Calculated properties

[DFT (PBE)] YPtBi in F-43m (remark: without LO-TO splitting): highest-frequency Γ mode without LO–TO splitting = 155 cm^-1
[DFT (PBE)] AlSb in F-43m (remark: without LO-TO splitting): highest-frequency Γ mode without LO–TO splitting = 304 cm^-1; vs measured: highest zone-centre phonon 319 cm⁻¹ (infrared reststrahlen reflectivity)
[rev-vdW-DF2] Hf₂SSe₃ in P3m1, No. 156 (remark: without LO-TO splitting): highest-frequency Γ mode without LO–TO splitting = 302 cm^-1
[PET-OMAD-S (machine-learned potential)] Sc₂InN₃ in Immm, No. 71, biaxially strained by +1.2% in the (001) plane (remark: without LO-TO splitting): highest-frequency Γ mode without LO–TO splitting = 537 cm^-1
[DFT (PBE)] La₂YLuO₆ in P3m1, No. 156 (remark: without LO-TO splitting): highest-frequency Γ mode without LO–TO splitting = 526 cm^-1
[MACE-MPA-0 (machine-learned potential)] Cu₂FeH₆ in Fm-3m, No. 225 (remark: without LO-TO splitting): highest-frequency Γ mode without LO–TO splitting = 1797 cm^-1
[DFT (PBE)] PtCu2 in P-3m1 (remark: without LO-TO splitting): highest-frequency Γ mode without LO–TO splitting = 235 cm^-1
[rVV10] GeBi2Te4 in R-3m, at 4 GPa (remark: without LO-TO splitting): highest-frequency Γ mode without LO–TO splitting = 152 cm^-1; vs measured: GeBi2Te4 (R-3m) at ambient pressure: highest zone-centre phonon 159.8 cm⁻¹ (single crystal, 4 K, Raman scattering)
[DFT (PBEsol)] Al3P2As in P3m1, +1% uniaxial strain along [0001] (remark: without LO-TO splitting): highest-frequency Γ mode without LO–TO splitting = 428 cm^-1
[PET-OMat-S (machine-learned potential)] AgRu3 in Pm-3m, on the lattice of Ru3Rh (remark: without LO-TO splitting): highest-frequency Γ mode without LO–TO splitting = 243 cm^-1
[MACE-MPA-0 (machine-learned potential)] InCu₇O₄ in C2/m, No. 12 (remark: without LO-TO splitting): highest-frequency Γ mode without LO–TO splitting = 627 cm^-1
[DFT (PBEsol)] SrTaSbO6 in F-43m (remark: without LO-TO splitting): highest-frequency Γ mode without LO–TO splitting = 930 cm^-1
[PET-OMat-S (machine-learned potential)] In₃GaNAs₃ in R3m, No. 160 (remark: without LO-TO splitting): highest-frequency Γ mode without LO–TO splitting = 478 cm^-1
[DFT (PBE)] cubic antiperovskite Ca₃SbN, uniaxial strain ∥ [110]: +2%, transverse dimensions constant (remark: without LO-TO splitting): highest-frequency Γ mode without LO–TO splitting = 321 cm^-1
[MACE-MPA-0 (machine-learned potential)] NaMgAlSe₃ in C2/c, No. 15 (remark: without LO-TO splitting): highest-frequency Γ mode without LO–TO splitting = 421 cm^-1
[DFT (PBEsol)] CaPt in P2₁3, No. 198 (remark: without LO-TO splitting): highest-frequency Γ mode without LO–TO splitting = 228 cm^-1